- sodium cobalt oxide (Na7Co2O6) [C2/c, #15]: vdW-DF2 lattice constant a 14.787 Å, lattice constant b 5.812 Å, lattice constant c 10.729 Å, cell angle β 105.21 degrees
- orthoferrite TbFeO3: DFT-PBE lattice constant a 5.672 Å, lattice constant b 7.653 Å, lattice constant c 5.306 Å [measured: a = 5.602, b = 7.635, c = 5.326 Å (diffraction, on the paper's own axes)]
- palladium chromium oxide (PdCrO2) [R-3m, #166]: DFT-PBEsol lattice constant a 2.858 Å, lattice constant c 18.229 Å [measured: a = 2.923, c = 18.093 Å (delafossite, 300 K, hexagonal setting, synchrotron X-ray powder diffraction)]
- tarapacaite (potassium chromate(VI)): B3LYP lattice constant a 7.786 Å, lattice constant b 6.119 Å, lattice constant c 10.480 Å [measured: a = 5.92 Å (oP28, on the paper's own axes)]